{"formula": "ErRbS3Zn", "sg": "Cmcm", "xc": "r2SCAN+rVV10 shifted to the HSE06 gap", "n∞": 2.16, "high-frequency relative permittivity": 4.67, "RI at 589 nm": 2.25, "static electronic birefringence": 0.104, "optical anisotropy Δn (589 nm)": 0.123, "constringence": 19}
{"formula": "AgPd7Pt4", "sg": "P-3m1", "xc": "r2SCAN meta-GGA", "mean atomic volume [Å³/atom]": 15}
{"formula": "LaScTe2", "sg": "R3m", "xc": "r2SCAN+rVV10", "n(La 5d) per atom summed over filled states": 2.3, "centre of gravity of the occupied La 5d states with respect to the Fermi energy [eV]": -2.72, "n(La 4f) per atom summed over filled states": 0.2, "centre of gravity of the occupied La 4f states with respect to the Fermi energy [eV]": -2.40, "n(Sc 3d) per atom summed over filled states": 1.9, "centre of gravity of the occupied Sc 3d states with respect to the Fermi energy [eV]": -2.87}
{"formula": "GeMn2S4", "sg": "Fd-3m", "xc": "r2SCAN meta-GGA", "mean atomic volume [Å³/atom]": 19, "experimental value": "GeMn2S4 (Pnma): volume 20.55 Å³/atom (diffraction)"}
{"formula": "Ca2CuNi", "sg": "P21/m", "xc": "r2SCAN meta-GGA", "absorption cross section per unit volume of a small sphere in water from 400 to 700 nm [μm²/μm³]": 23, "absorption cross section per unit volume of a small sphere in water from 700 to 1350 nm [μm²/μm³]": 7.2}
{"formula": "CoMn2RuN4", "sg": "P1", "xc": "r2SCAN meta-GGA", "D(EF) [per eV per atom]": 0.44}
{"formula": "Co2Ge4Zr3", "sg": "C2/m", "xc": "r2SCAN meta-GGA", "fractional change in magnetic moment per fractional change in volume": 1.66, "hydrostatic bulk modulus [GPa]": 143}
{"formula": "C15 Al2Lu", "xc": "r2SCAN meta-GGA", "D(EF) [per eV per atom]": 0.56}
{"formula": "C3H11Br3InNSi", "sg": "P21/c", "xc": "HSE06 hybrid DFT", "calculated minimum vertical gap between the valence and conduction bands [eV]": 4.72, "calculated SOC-corrected band gap [eV]": 4.64}
{"formula": "LuN2Y", "sg": "R-3m", "xc": "HSE06 hybrid DFT", "calculated minimum vertical gap between the valence and conduction bands [eV]": 1.57, "calculated SOC-corrected band gap [eV]": 0.94}
{"formula": "Hf3N", "sg": "P6322", "xc": "r2SCAN meta-GGA", "remark": "metallic, and in good metals electrons carry most of the heat", "Wiedemann–Franz estimate of κe at T = 300 K [W/(m K)]": 10, "bulk-to-shear modulus ratio": 1.91, "longitudinal wave velocity [km s⁻¹]": 4.60, "vt [km s⁻¹]": 2.55, "mean sound speed [km s⁻¹]": 2.84, "θ_Debye [K]": 326, "minimum phonon thermal conductivity [W/(m K)]": 0.80}
{"formula": "CsO12P3U2", "sg": "P21/c", "xc": "r2SCAN+U", "Js [T]": 0.15}